DFT results

Q: What does CHGNet 0.3.0 (machine-learned potential) give for ZrTi₃Si₂Ge₂ [Pm] (P = 4 GPa)?
A: The average volume per atom is 16 Å3/atom.

Task: estimate the MACE-MPA-0+D3(BJ) (machine-learned potential) result for ordered Mg₀.₆₂₅Zn₀.₃₇₅Se [R3m].
Answer: G_H 43.53 GPa, Hill-averaged Young's modulus 109.2 GPa, elastic modulus C11 131.3 GPa, elastic modulus C12 45.37 GPa, elastic modulus C13 45.37 GPa and elastic modulus C33 130.8 GPa

Task: estimate the Stillinger-Weber (force field) result for ordered HgS₀.₆Se₀.₄ [R3m].
Answer: min. optical phonon freq. at Γ (imag. as negative) 28.75 1/cm

Task: estimate the r2SCAN result for ZrPdNi₂Si₄ [Pm] (biaxial ε_∥ = +3%, (001) plane).
Answer: N(E) within ~0.4 eV of E_F 0.415 states/eV per atom, strain-induced change in total energy 11.24 meV atom⁻¹ and average in-plane normal stress (+ tensile, − compressive) 3.426 GPa

Q: What does PBE give for ZrNbC₂ [R3̄m]?
A: The N(E) within ~0.2 eV of E_F is 0.322 states/eV per atom and the Fermi velocity averaged over the Fermi surface is 6.244 10⁵ m/s.

When GeS0.25Se0.75 (alloy, Pnma) is measured, the band gap is 1.27 eV (nanostructure, diffuse reflectance).
Q: What does vdW-DF-cx give for ordered GeS₀.₂₅Se₀.₇₅ [Pm]?
A: The calculated band gap E_g is 0.8 eV.

Q: What does MACE-MPA-0 (machine-learned potential) give for CdSnS2 [P4mm] (remark: doubtful: it includes the strain energy of another functional's geometry)?
A: The formation energy per atom is -0.3 eV atom⁻¹.

Q: What does PET-OMat-S+D3(BJ) (machine-learned potential) give for In₃GaSe₃S [P3m1] ((0001) in-plane biaxial strain of -2.4%, no out-of-plane cell relaxation)?
A: The strain-induced change in total energy is 10.13 meV atom⁻¹ and the average in-plane normal stress (+ tensile, − compressive) is -2.620 GPa.

Measurements on unstrained NbN (Fm-3m) find a Debye temperature of 363 K (calorimetric, heat capacity). Measurements on unstrained NbN (hexagonal epsilon-NbN, P63/mmc) find a longitudinal speed of sound of 8.77 km/s (ceramic, 300 K, ultrasonic interferometry) and a transverse speed of sound of 4.91 km/s (ceramic, 300 K, ultrasonic interferometry).
Task: estimate the SevenNet-l3i5 (machine-learned potential) result for NbN [Fm-3m] (on the lattice of ZrN).
Answer: longitudinal wave velocity of the polycrystalline aggregate 6.216 km/s, transverse elastic wave velocity in the polycrystal 2.551 km/s and Debye characteristic temperature from elastic data 372.5 K

Task: estimate the PBEsol result for InGaO3 [R32].
Answer: formation energy per atom -1.7 eV atom⁻¹

Q: What does PBEsol give for zinc-blende tin carbide [F4̄3m]?
A: The G_H is 87.67 GPa, the Hill-averaged Young's modulus is 216.0 GPa, the elastic modulus C11 is 209.3 GPa, the elastic modulus C12 is 96.79 GPa and the elastic modulus C44 is 118.0 GPa.

Task: estimate the r2SCAN result for rock-salt HfN [Fm-3m].
Answer: N(E) within ~0.2 eV of E_F 0.299 states/eV per atom and Fermi velocity averaged over the Fermi surface 11.10 10⁵ m/s

In the lab, CrF3 (R-3c) shows an ordered moment of 3 μB (rhombohedral VF3 type, for Cr, neutron diffraction).
Q: What does PBEsol give for chromium(III) fluoride (CrF₃) [R3̄c]?
A: The largest local magnetic moment (spin contribution) is 2.819 μ_B.

Q: What does MS2 give for ordered Hf₀.₅Zr₀.₅O₂ [P4̄m2] (under uniaxial strain of +2% in the [110] direction)?
A: The calculated band gap E_g is 4.4 eV.

Task: estimate the r2SCAN result for ThNi₂Si₂ [I4/mmm] (remark: without LO-TO splitting).
Answer: ω_max(Γ) 354 1/cm

Task: estimate the PBE+U result for RbVI₂O₈ [P1̄].
Answer: average volume per atom 18 Å3/atom

Q: What does PBE+D3(BJ) give for GaAsS2Se2 [Pm] (on the lattice of GaVS2Se2)?
A: The mean distance to the closest neighbouring atom is 2.452 Å and the mean distance between the arsenic site and the 6 closest atoms is 2.501 Å.

Task: estimate the PBE result for an ultrathin sheet of vanadium disulfide (VS₂) (biaxial strain ε_∥ = +3%).
Answer: min. optical phonon freq. at Γ (imag. as negative) 182.0 1/cm

Task: estimate the r2SCAN result for YSc4N5 [Immm] (+4.5% shear strain between [100] and [010]).
Answer: calculated lowest direct band-gap energy E_dir 0.873 eV

Task: estimate the PBEsol result for sodium niobate (NaNbO₃) [Amm2] (ε = -3% along [010], all other strain components zero) (remark: doubtful).
Answer: reciprocal of the direction-averaged inverse hole effective mass 1.582 m₀

Experimentally, TiO2 (P42/mnm) has a volume of 10.39 Å³/atom (diffraction).
Q: What does AM05+SOC give for fluorite TiO2 [Fm-3m]?
A: The average volume per atom is 9 Å3/atom.

Measurements on NiBr2 (R-3m) find an ordered moment of 2 μB (CdCl2 type, for Ni).
Q: What does vdW-DF-C09 give for NiBr2 [R-3m]?
A: The reciprocal of the direction-averaged inverse hole effective mass is 0.909 m₀ and the largest local magnetic moment (spin contribution) is 1.359 μ_B.

Experiment gives BP (F-43m) a shear modulus of 136 GPa, a Young's modulus of 362 GPa (polycrystal, nanoindentation), a C11 of 315 GPa (293 K), a C12 of 100 GPa (293 K), a C44 of 160 GPa (293 K) and a Poisson's ratio of 0.19.
Task: estimate the SevenNet-0 (machine-learned potential) result for zinc-blende boron phosphide [F4̄3m].
Answer: G_H 69.39 GPa, Hill-averaged Young's modulus 185.0 GPa, elastic modulus C11 248.4 GPa, elastic modulus C12 153.0 GPa, elastic modulus C44 89.22 GPa and Poisson's ratio from the Hill-averaged bulk and shear moduli 0.333

Task: estimate the r2SCAN+rVV10 result for 2H-tungsten ditelluride.
Answer: average volume per atom 26 Å3/atom

Experiment gives MgBr2 (P-3m1) a band gap of 8.2 eV.
Q: What does HSE06@PBE give for CdI2-type magnesium bromide?
A: The calculated lowest direct band-gap energy E_dir is 5.553 eV.

Task: estimate the PBE+D3(BJ) result for W4SSe7 [P3m1].
Answer: average volume per atom 20 Å3/atom

As measured, unstrained YCuO2 (phase not stated) has an optical gap of 3.5 eV.
Task: estimate the GW (G0W0 from PBE) result for delafossite YCuO₂ [R3̄m] (under uniaxial strain of +1% in the [0001] direction).
Answer: calculated band gap E_g 3.8 eV

Task: estimate the PBEsol result for an ultrathin sheet of Hf₂ZrSe₆ (biaxial strain ε_∥ = +3%).
Answer: CBM effective mass 0.39 m₀

Q: What does SCAN give for chalcopyrite BeGeP₂?
A: The average volume per atom is 17 Å3/atom.

Task: estimate the RPBE result for Ta₂NbP₃ [P6̄2m] (remark: doubtful: it includes the strain energy of another functional's geometry).
Answer: formation energy per atom -0.4 eV atom⁻¹

Task: estimate the r2SCAN+D3(BJ) result for Na4SSe [P4/mmm] (+2% biaxial strain in the (001) plane).
Answer: reciprocal of the direction-averaged inverse hole effective mass 0.969 m₀, strain-induced change in total energy 3.184 meV atom⁻¹ and average in-plane normal stress (+ tensile, − compressive) 1.167 GPa

Q: What does PBE give for Pb2ZrHfO6 [P4/mmm]?
A: The D_calc is 8.933 g/cm3, the mean distance to the closest neighbouring atom is 2.252 Å, the lattice parameter a is 5.897 Å, the length of lattice vector c is 4.170 Å and the mean distance between the hafnium site and the 6 closest atoms is 2.078 Å.